DFT results

Hf2TaS2Se4 [P3m1] by MACE-MPA-0 (machine-learned potential) (remark: doubtful: it includes the strain energy of another functional's geometry) -> formation energy -1.20 eV per atom
KAgSe [P4/nmm, #129] by r2SCAN -> volume 26.1 Å³ per atom [expt.: volume = 25.84 Å³/atom (diffraction)]
Co2NiAl3 [C2/m], -1.5% biaxial strain in the (001) plane by HSE06 -> volume 11.5 Å³ per atom
CaBiN [Pmmn, #59] by PBEsol -> volume 21.1 Å³ per atom
MoV5 [Cmmm, #65] by r2SCAN -> density of states within about 0.2 eV of the Fermi level 1.359 states/eV per atom, Drude plasma energy (mean over directions) 6.301 eV, resistivity times mean free path, ρλ (mean over directions) 5.380 10⁻¹⁶ Ω m²
BaAg5 [F-43m, #216] by HISS -> density of states within about 0.2 eV of the Fermi level 0.600 states/eV per atom
SnPt2Se6 [P-3m1], +1% biaxial strain in the (0001) plane by rVV10 (remark: without LO-TO splitting) -> highest zone-center phonon frequency 222 cm⁻¹
YPSe4 [P-1, #2], under 1 GPa by HSE06+D3 -> longest distance from P to its first shell of neighbours 2.217 Å, change in volume -5.693 %
Pb5SnTe6 [C2/m, #12], under biaxial strain of +1.5% in the (100) plane by HSE06 (remark: without LO-TO splitting) -> highest zone-center phonon frequency 105 cm⁻¹
Hf2Si [I4/mcm, #140], uniaxial strain ε = -1% along [110] by HSE06 -> computed band gap 0.00 eV
In3GaAlP5 [Cm], at 2 GPa by rev-vdW-DF2 -> volume 23.3 Å³ per atom
tetragonal PbTiO3 [P4mm, #99], uniaxial strain ε = -3.6% along [100] by DSH -> computed band gap 3.73 eV
LaAg2Al2 [I4/mmm], -1.5% biaxial strain in the (110) plane by PET-MAD-S 1.6 (machine-learned potential) (remark: doubtful: it relaxed to a cell whose proportions differ from the given one's by over 8%) -> volume 20.9 Å³ per atom
CuAuAg4 [C2/m, #12] by optB86b-vdW (remark: doubtful: it includes the strain energy of another functional's geometry) -> formation energy 0.02 eV per atom
SrZrSi2O7 [C2, #5], under biaxial strain of -1% in the (001) plane by rigid-ion Morse (force field) -> volume 13.0 Å³ per atom [expt.: unstrained SrZrSi2O7 (P21/c): volume = 13.28 Å³/atom (295 K, diffraction)]
KLu2FeO6 [R-3, #148] by PBEsol (remark: doubtful) -> mean electron effective mass 2.39 electron masses